First-principles data

Calculations on ScN (scandium nitride) (F-43m, cubic) (on the lattice of InN) with rSCAN (remark: without LO-TO splitting) yield a top zone-centre optical mode of 437 cm-1. In the lab, ScN (Fm-3m) shows a highest zone-centre phonon of 340.7 cm⁻¹ (film, spectroscopic ellipsometry).

With SevenNet-l3i5 (machine-learned potential), we obtain for Sc$_2$InPAs$_2$ (P-6m2, hexagonal) a volume of 26.4 Å3/atom.

With GGA-PBEsol, we obtain for quartz (silica) (P3$_1$21, trigonal) a wavenumber of the lowest-lying optical phonon at the Brillouin zone centre (negative if imaginary) of 120.6 cm-1, a one-third of the trace of the high-frequency dielectric tensor of 2.480, a direction-averaged n(0) of 1.575 and a n$_e$ − n$_o$ of 0.009. Experimentally, it has an electronic permittivity of 2.4 (α-quartz), a refractive index of 1.54 (quartz, rounded) and a size of the birefringence of 0.0092 (α-quartz, single crystal, at 550 nm).

With PET-OMAD-S (machine-learned potential), we obtain for In$_3$NPAs (P3m1, trigonal) (+1.5% biaxial strain in the (0001) plane) an E(ε) − E(0) of 3.993 meV per atom and a direction-averaged in-plane stress σ$_{ip}$ (positive for tension) of 1.829 GPa.

Calculations on Mg2Cd3O5 (Imm2) with GGA-PBEsol yield a volume of 14.3 Å3/atom.

With r²SCAN, we obtain for Sn$_3$Si$_3$C$_4$Ge$_2$ (P3m1, trigonal) an electronic density of states near the Fermi level (within about 0.4 eV) of 0.124 states/eV per atom.

Calculations on SnGeN2 (Ima2) (-2.25% biaxial strain in the (001) plane) with r²SCAN yield a directionally averaged hole effective mass (harmonic mean) of 0.562 m_0, an E(ε) − E(0) of 12.16 meV per atom and a direction-averaged in-plane stress σ$_{ip}$ (positive for tension) of -6.160 GPa.

Calculations on HfZrGe$_2$O$_8$ (I-4, tetragonal) with SevenNet-0 (machine-learned potential) yield a Hill-averaged shear modulus G$_H$ of 79.60 GPa, a VRH Young's modulus of 211.8 GPa, a c$_{11}$ of 365.5 GPa, a c$_{12}$ of 164.3 GPa, a c$_{13}$ of 134.2 GPa and a c$_{33}$ of 296.4 GPa.

Calculations on PbCdS$_2$ (P3m1, trigonal) (at 1 GPa) with GGA-PBE yield a directionally averaged hole effective mass (harmonic mean) of 0.773 m_0.

Calculations on Cd$_2$PF (R-3m, rhombohedral) (at 10 GPa) with LDA yield a volume of 14.4 Å3/atom.

With r²SCAN, we obtain for InPS$_4$ (I-4, tetragonal) (-0.75% biaxial strain in the (100) plane) an E(ε) − E(0) of 0.430 meV per atom and a direction-averaged in-plane stress σ$_{ip}$ (positive for tension) of -0.379 GPa.

Calculations on Zn$_2$SSe (P3m1, trigonal) (-1.5% biaxial strain in the (0001) plane) with Stillinger-Weber (force field) yield an E(ε) − E(0) of 4.243 meV per atom and a direction-averaged in-plane stress σ$_{ip}$ (positive for tension) of -2.198 GPa.

Calculations on TiNiSi$_4$ (R-3m, rhombohedral) with PET-OMat-S (machine-learned potential) yield a formation energy from the elements of -0.34 eV per atom.

With HSE06@PBE, we obtain for In$_2$GaAlS$_6$ (P-6m2, hexagonal) a theoretical bandgap energy of 1.30 eV.

With GGA-PBEsol, we obtain for Sc$_3$AlN$_4$ (R-3m, rhombohedral) a volume of 10.5 Å3/atom.

Calculations on Pb$_3$CdTe$_4$ (Imma, orthorhombic) with HSEsol yield a theoretical bandgap energy of 0.42 eV.

With PBE+D3(BJ), we obtain for SbScSe$_2$Te (R3m, rhombohedral) a formation energy from the elements of -0.81 eV per atom.

With r2SCAN+D3(BJ), we obtain for AuGaTe$_2$ (C2/m, monoclinic) an electronic density of states near the Fermi level (within about 0.2 eV) of 0.466 states/eV per atom and an average band velocity magnitude at E$_F$ of 8.439 10⁵ m/s.

With GW (G0W0 from PBE), we obtain for 2H-SnS2 (P-3m1) (-0.5% biaxial strain in the (0001) plane) a theoretical minimum direct band gap of 2.698 eV. When unstrained SnS2 (P-3m1) is measured, the smallest direct gap is 2.88 eV (optical measurement).

Calculations on CuTlAsCl (P3m1) (at 2 GPa) with LDA yield a volume of 23.8 Å3/atom.

Calculations on Cu$_2$InAlO$_5$ (P6$_3$/mmc, hexagonal) with GGA-PBEsol yield a formation energy from the elements of -1.43 eV per atom.

Calculations on cubic gallium phosphide with GFN1-xTB (tight binding) yield a transverse acoustic velocity v$_T$ in polycrystalline form of 3.264 km s⁻¹ and a Debye temperature (elastic) of 382.4 K. Measurements on it find a transverse speed of sound of 3.75 km/s and a Debye temperature of 446 K (sphalerite).

With GGA-PBE, we obtain for HfSnO4 (P2/c) (-1.2% biaxial strain in the (010) plane) an average electron effective mass of 0.46 m_0.

With r2SCANh, we obtain for C (carbon) (R-3m, rhombohedral) (+1% uniaxial strain along [11-20]) a theoretical bandgap energy of 0.00 eV. Measurements on unstrained C (diamond, Fd-3m) find a band gap of 5.5 eV (298 K).

Calculations on Li$_6$AsO$_5$Cl (F-43m, cubic) (+0.75% biaxial strain in the (001) plane) with HSE06@PBE yield a theoretical minimum direct band gap of 5.621 eV.

With GGA-PBE, we obtain for Li$_2$AgTaO$_4$ (P-6m2, hexagonal) (remark: doubtful: it includes the strain energy of another functional's geometry) a formation energy from the elements of -1.58 eV per atom.

Calculations on SiSn2GeO8 (Cmm2) with TASK yield a directionally averaged hole effective mass (harmonic mean) of 1.435 m_0.

Calculations on YGaAl$_4$N$_6$ (Cm, monoclinic) (+4.5% biaxial strain in the (100) plane) with GGA-PBEsol yield a maximum first-shell Ga–neighbour separation r$_{max}$ of 2.068 Å and an out-of-plane strain ε$_⊥$ for the (100) orientation of -6.644 %.

Calculations on HfS$_2$ (hafnium disulfide) (P-3m1, trigonal) (on the lattice of HfSe2) with rev-vdW-DF2 yield a wavenumber of the lowest-lying optical phonon at the Brillouin zone centre (negative if imaginary) of 135.2 cm-1.

Calculations on PbGa$_2$O$_4$ (Cc, monoclinic) (+1.5% biaxial strain in the (001) plane) with GGA-PBE yield a theoretical minimum direct band gap of 3.478 eV.

With PET-OMat-S (machine-learned potential), we obtain for Ta$_3$Nb$_2$C$_5$ (C2/m, monoclinic) a volume of 11.3 Å3/atom.

Calculations on Bi$_2$Se$_3$ (bismuth selenide) (Pnma, orthorhombic) (-4.5% biaxial strain in the (010) plane) with PET-OMat-S+D3(BJ) (machine-learned potential) yield an E(ε) − E(0) of 25.19 meV per atom and a direction-averaged in-plane stress σ$_{ip}$ (positive for tension) of -3.390 GPa.